Computed values

With r2SCAN+rVV10, we obtain for trigonal VInSbF6 (space group P3) (+2% (0001) biaxial strain, out-of-plane dimension fixed) a magnetic moment of 0.33 μB/atom.

Calculations on trigonal LaIrBiO6 (space group P312) with DFT (PBEsol) yield a magnetic moment of 0.10 μB/atom.

Calculations on rhombohedral NiMoO3 (space group R-3) (-2% equibiaxial strain in (0001)) with DFT (r2SCAN) yield a magnetic moment of 0.20 μB/atom.

Calculations on rhombohedral CrCu3Te3Se (space group R3m) with DFT (r2SCAN) yield a magnetic moment of 0.13 μB/atom.

With SCAN+rVV10, we obtain for L12 CrPd3 (space group Pm-3m) (remark: not the ground state) a magnetic moment of 0.78 μB/atom.

Calculations on KLu2FeO6 (space group R-3) with HISS yield a magnetic moment of 0.30 μB/atom.

With DFT (PBEsol), we obtain for hexagonal Mn2Ge (space group P6_3/mmc) (strained +3% in shear between [0001] and [11-20]) a magnetic moment of 1.35 μB/atom.

With rVV10, we obtain for tetragonal Mn5SbTe2 (space group I4/mmm) a magnetic moment of 1.30 μB/atom.

Calculations on hexagonal ZrNbVN3 (space group P6_322) with DFT (LDA) yield a magnetic moment of 0.00 μB/atom.

With DFT (r2SCAN), we obtain for tetragonal CoNi3 (space group I4/mmm) a magnetic moment of 1.00 μB/atom. When Co0.25Ni0.75 (alloy, fcc, Fm-3m) is measured, the saturation moment per atom is 0.876 μB (298 K).

With hybrid DFT (HSE06), we obtain for tetragonal DyCoSi3 (space group I4mm) a magnetic moment of 0.91 μB/atom.

Calculations on L21 TiCo2Al (+1.2% equibiaxial strain in (001)) with DFT (PBEsol) yield a magnetic moment of 0.24 μB/atom. In the lab, unstrained TiCo2Al (Fm-3m) shows a saturation moment per atom of 0.1875 μB (5 K, SQUID magnetometry).

With SCAN, we obtain for CrFe2ZnN (space group P4/mmm) a magnetic moment of 1.11 μB/atom.

With optB88-vdW, we obtain for orthorhombic BaMn2PbGe (space group Cmcm) (remark: not the ground state) a magnetic moment of 1.26 μB/atom.

With PBEsol+SOC, we obtain for trigonal Co3AlNi2 (space group P3m1) a magnetic moment of 0.85 μB/atom.

Calculations on tetragonal MoFe2ScN (space group P4/mmm) (constrained to the MoFe2GaN lattice) with DFT (r2SCAN) yield a magnetic moment of 0.82 μB/atom.

With DFT (PBEsol), we obtain for tetragonal Ti2Co (space group I4/mmm) (at 4 GPa) a magnetic moment of 0.05 μB/atom.

Calculations on tetragonal CaRuO4 (space group I4_1/a) (-0.5% equibiaxial strain in (001)) with vdW-DF-cx yield a magnetic moment of 0.00 μB/atom.

Calculations on monoclinic VMn2 (space group C2/m) (constrained to the VMo2 lattice) with DFT (PBEsol) (remark: doubtful) yield a magnetic moment of 1.25 μB/atom.

Calculations on SrFeIrSe6 (space group P312) with PBEsol+SOC yield a magnetic moment of 0.12 μB/atom.

Calculations on orthorhombic Gd3Pd2Rh4In3 (space group Imm2) with DFT (PBEsol) yield a magnetic moment of 1.79 μB/atom.

With DFT (PBEsol), we obtain for trigonal IrNiCu (space group P3m1) (constrained to the CoNiCu lattice) a magnetic moment of 0.17 μB/atom.

Calculations on CsCl-type TiCu (constrained to the TiRu lattice) with AM05+SOC yield a magnetic moment of 0.41 μB/atom.

With PBEsol+SOC, we obtain for cubic Mo3Co (space group Pm-3n) a magnetic moment of 0.34 μB/atom.